Computed values

Co2Ni3Si10 (cobalt nickel silicide) (space group I4/mmm, tetragonal), biaxial ε∥ = -1.5%, (001) plane by PBEsol -> out-of-plane strain normal to (001) 1.765 %
Ge3Si5 (space group Amm2, orthorhombic) by PBEsol -> wavenumber of the lowest-lying optical phonon at the Brillouin zone centre (negative if imaginary) 65.64 1/cm
TaTiN2 (tantalum titanium nitride) (space group P-6, hexagonal), (0001)-plane biaxial strain: +1.5%, cell clamped out of plane by MACE-MPA-0 (machine-learned potential) -> strain energy per atom 8.843 meV atom⁻¹, avg. in-plane stress (+ = tension) 8.328 GPa
HfV2Nb2N5 (hafnium vanadium niobium nitride) (space group I4mm, tetragonal) by SevenNet-l3i5 (machine-learned potential) -> elastic constant C44 39.67 GPa, Voigt-Reuss-Hill Poisson ratio ν_VRH 0.366, polycrystalline longitudinal sound velocity 6.867 km/s, transverse wave speed cT in a polycrystalline solid 3.156 km/s, Debye temperature (elastic) 483.2 K
SiGe (space group R3m), -0.5% biaxial strain in the (0001) plane by GFN1-xTB (tight binding) -> volume per atom 22.9 Å³ per atom
Mg4Se3Te (space group P3m1, trigonal), uniaxial ε_[1-100] = +1.6%, ε⊥ = 0 by PET-MAD-S 1.6 (machine-learned potential) -> strain energy per atom 1.474 meV atom⁻¹, uniaxial normal stress (compression negative) 1.047 GPa
Pb2ZrTiO6 (lead zirconium titanium oxide) (space group Pmm2, orthorhombic), biaxial ε∥ = +0.5%, (010) plane by PBEsol -> volume per atom 13.7 Å³ per atom
YTaO4 (yttrium tantalum oxide) (space group P-4m2, tetragonal) by SevenNet-0 (machine-learned potential) -> volume per atom 11.6 Å³ per atom [measured: YTaO4 (P2/c): volume 12.22 Å³/atom (diffraction)]
MgZn5Se6 (magnesium zinc selenide) (space group P3m1, trigonal) by LDA -> volume per atom 22.3 Å³ per atom
As3AlB2N6 (space group Amm2, orthorhombic) by rev-vdW-DF2 -> ΔHf 0.07 eV atom⁻¹
PtSi (platinum silicide) (space group Pm-3m, cubic), 1.5 GPa by r2SCAN -> mean density of states in a window of roughly ±0.2 eV centred on EF 0.289 states/eV per atom, ⟨vF⟩ 10.79 10⁵ m/s
LiNaI6O16 (space group P-4, tetragonal), biaxial ε∥ = -0.8%, (100) plane by PBE (remark: doubtful: the cells may differ in a second way, such as a distortion that only some of them made, so their differences needn't come from the stated change) -> harmonic mean of the directional hole effective masses 3.762 m_0, strain energy per atom -0.927 meV atom⁻¹, avg. in-plane stress (+ = tension) -0.239 GPa